DFT results

Compound & Symmetry & Method & Average volume per atom [Å^3/atom] & observed \\
\hline
MoSe2 & Cm & LDA & 19.7 & - \\
CuS2 & Pa-3 & LDA & 15.2 & volume = 16.17 Å³/atom (diffraction) \\
Cd2HgMg2Se2Te3 & C2 & PBEsol & 31.2 & - \\
1T-IrTe2 & - & SevenNet-0 (machine-learned potential) & 25.1 & IrTe2 (C2): volume = 23.77 Å³/atom (100 K, diffraction) \\